Calculated properties

- MnSiTe₃ (P3̄1m): DFT-r2SCAN largest atomic magnetic moment 4.19 Bohr magnetons, J_s 0.31 T, absolute DOS spin polarization at E_F 100 %, energy of the lowest non-ferromagnetic order relative to the ferromagnetic state 25.6 meV per magnetic atom
- IrNi₆Mn (Fm3̄m): DFT-r2SCAN largest atomic magnetic moment 3.72 Bohr magnetons, J_s 1.16 T, absolute DOS spin polarization at E_F 59 %, energy of the lowest non-ferromagnetic order relative to the ferromagnetic state 56 meV per magnetic atom
- CsNb5W4Si18N36 (P-6): DFT-r2SCAN largest atomic magnetic moment 0.15 Bohr magnetons, absolute DOS spin polarization at E_F 6 %
- RuCoFe₂ (Fm3̄m): DFT-r2SCAN largest atomic magnetic moment 3.16 Bohr magnetons, J_s 2.11 T, absolute DOS spin polarization at E_F 30 %, energy of the lowest non-ferromagnetic order relative to the ferromagnetic state 158 meV per magnetic atom
- Os₂Lu₂O₇ pyrochlore: DFT-r2SCAN (remark: the magnetic order is undecided) largest atomic magnetic moment 0.99 Bohr magnetons, J_s 0.00 T
- Mn(SO4)(SeO3) (P-3): r2SCAN+rVV10 largest atomic magnetic moment 2.46 Bohr magnetons, J_s 0.00 T, energy of the lowest non-ferromagnetic order relative to the ferromagnetic state -7 meV per magnetic atom
- LuY2PtC (Cmcm): DFT-r2SCAN (remark: the magnetic order is undecided) largest atomic magnetic moment 0.03 Bohr magnetons, J_s 0.03 T, absolute DOS spin polarization at E_F 4 %
- Co₆CdCaF₁₆ (I422): r2SCAN+U largest atomic magnetic moment 2.72 Bohr magnetons, J_s 0.26 T, energy of the lowest non-ferromagnetic order relative to the ferromagnetic state -9 meV per magnetic atom
- CrVO4-type vanadium(III) phosphate (Cmcm): DFT-r2SCAN largest atomic magnetic moment 1.50 Bohr magnetons, J_s 0.00 T, energy of the lowest non-ferromagnetic order relative to the ferromagnetic state -32 meV per magnetic atom; vs measured: ordered moment = 0.8 μB (for V, at 2 K, by neutron diffraction, on a powder)
- PtPdOs₃Ru₅ (Pm): HSE06+D3 largest atomic magnetic moment 0.20 Bohr magnetons, J_s 0.05 T
- NiFeP (P4/nmm): DFT-r2SCAN largest atomic magnetic moment 2.48 Bohr magnetons, J_s 0.00 T, absolute DOS spin polarization at E_F 0.00 %, energy of the lowest non-ferromagnetic order relative to the ferromagnetic state -146 meV per magnetic atom
- V₄Ta₂O₉ (P3̄c1): DFT-r2SCAN largest atomic magnetic moment 2.04 Bohr magnetons, J_s 0.00 T, energy of the lowest non-ferromagnetic order relative to the ferromagnetic state -258 meV per magnetic atom
- Ti₂FeCsO₆ (Immm): r2SCAN+U largest atomic magnetic moment 3.90 Bohr magnetons, J_s 0.00 T, energy of the lowest non-ferromagnetic order relative to the ferromagnetic state -75 meV per magnetic atom
- PdCo₂₃Er₈B₁₆ (Fmmm): DFT-r2SCAN (remark: 4f moments left out; the magnetic order is undecided) largest atomic magnetic moment 0.68 Bohr magnetons, J_s 0.00 T, absolute DOS spin polarization at E_F 5 %
- GaZrSc₂ (P3̄m1): DFT-r2SCAN (remark: the magnetic order is undecided) largest atomic magnetic moment 0.44 Bohr magnetons, J_s 0.12 T, absolute DOS spin polarization at E_F 53 %, energy of the lowest non-ferromagnetic order relative to the ferromagnetic state 0.0 meV per magnetic atom
- Co5Pt4 (Cmcm): DFT-r2SCAN largest atomic magnetic moment 2.17 Bohr magnetons, J_s 1.14 T, absolute DOS spin polarization at E_F 54 %, energy of the lowest non-ferromagnetic order relative to the ferromagnetic state 48 meV per magnetic atom